Computed values

Formula  Symmetry  Case  Theory  Remark  Result  measured
Ca2ZrSnS6  P2_1/c, monoclinic  -  PBEsol  -  calculated smallest direct gap 0.711 eV  -
MgZn2N2(10-11) surface  P-3m1, trigonal  10.2 Å thick film  HSEsol  -  calculated smallest direct gap 1.217 eV  -
ZnTe  R-3m  sheet, 1 layer  HSE06+D3  -  calculated smallest direct gap 1.881 eV; hole mass (harmonic mean over directions) 0.245 m_e  bulk ZnTe (F-43m): band gap 2.39 eV (2 K)
TaMoSe3Te  Cm, monoclinic  2D sheet, thickness of 2 layers  HSE06+D3(BJ)  doubtful  calculated smallest direct gap 0.339 eV  -
SrMg5P4  P-3m1  (11-20) surface, 8.4 Å film  HLE16  -  calculated smallest direct gap 2.122 eV  -
SnGe2(100) surface  C2/m, monoclinic  H-terminated 6.3 Å slab  PBEsol+D3(BJ)  -  calculated smallest direct gap 0.871 eV  -
ZrSnO4  C2/c  (001) surface, 5.7 Å film  HSE06  -  calculated smallest direct gap 3.749 eV  -
NbCuTe2(010) surface  P2_1/m, monoclinic  5.7 Å thick film  HSE06  -  calculated smallest direct gap 1.013 eV  -
K2Pb2AsSb(11-20) surface  P3m1, trigonal  8.8 Å thick film  rSCAN  -  calculated smallest direct gap 0.660 eV  -
zinc tungsten oxide  P2_1/c, monoclinic  -  WC  -  calculated smallest direct gap 1.016 eV  -
CsClF6(11-20) surface  R-3, rhombohedral  7.9 Å thick film  HSEsol  -  calculated smallest direct gap 4.509 eV  -
MgSbSe2I(100) surface  C2/m, monoclinic  19.8 Å thick film  HSEsol  -  calculated smallest direct gap 1.516 eV  -
ZrSnS4  C2/m, monoclinic  2D sheet, number of layers: 1  LDA  -  calculated smallest direct gap 1.485 eV  -
cesium hexafluorotitanate(IV)  Fm-3m, cubic  -  optB88-vdW  -  calculated smallest direct gap 5.181 eV  -
WMoSTe3  P2_1/m, monoclinic  2D sheet, number of layers: 1  mTASK  -  calculated smallest direct gap 1.371 eV  -
Sr2Zn3As2O2  I4/mmm, tetragonal  -  HSE06  -  calculated smallest direct gap 1.612 eV  -